First-principles data

With vdW-DF-cx, we obtain for Mg$_2$SnSiN$_4$ in I-4 (-3% biaxial strain in the (001) plane) a calculated band-gap energy of 2.40 eV.

With WC, we obtain for GeSb$_2$S$_4$ in I-4m2 (at 1 GPa) a mean atomic volume of 22.8 Å³/atom.

With rSCAN, we obtain for SnO$_2$ in P6$_2$22 (remark: doubtful: it includes the strain energy of another functional's geometry) a relative energy vs. the C2221 polymorph of 22.33 meV atom⁻¹.

With GGA-PBE, we obtain for In$_2$Ga$_3$Al$_3$N$_8$ in Pm (remark: doubtful: it includes the strain energy of another functional's geometry) a formation enthalpy of -0.54 eV/atom.

With bond-order (force field), we obtain for Cd$_3$SeTe$_2$ in Imm2 (+2.4% shear strain between [010] and [100]) an E(ε) − E(0) of 0.795 meV atom⁻¹ and a shear stress of 0.330 GPa.

Calculations on La2FeAlO6 in P4/mmm (at 20 GPa) with GGA-PBEsol yield a density of states within about 0.2 eV of the Fermi energy of 0.232 states/eV per atom and a degree of spin polarisation around E$_F$ of -56.35 %.

Calculations on Mg$_3$ZnSn$_2$O$_8$ in R-3m (-0.8% uniaxial strain along [0001]) with GGA-PBEsol yield a m$_e$* of 0.24 mₑ.

Calculations on W$_2$SSe$_3$ in Pmm2 with PET-OMat-S+D3(BJ) (machine-learned potential) yield a total-energy difference E − E(ordered Pmn21) of 0.973 meV atom⁻¹.

Calculations on RbAlO$_2$ in Fd-3m (on the lattice of CsAlO2) with LDA yield a mean clamped-ion dielectric constant of 2.846.

Calculations on TaWS$_2$Se$_2$ in P3m1 (+1% biaxial strain in the (0001) plane) with r²SCAN yield a density of states within about 0.4 eV of the Fermi energy of 0.321 states/eV per atom.

With PET-MAD-S 1.6 (machine-learned potential), we obtain for Ga$_3$Al$_3$P$_5$As in Pmm2 (+0.5% uniaxial strain along [100]) a mean atomic volume of 20.8 Å³/atom.

With GGA-PBE, we obtain for cubic diamond (C) a Debye temperature from elastic constants of 2193 K. Experiment gives it a Debye temperature of 2230 K (compiled low-temperature limit).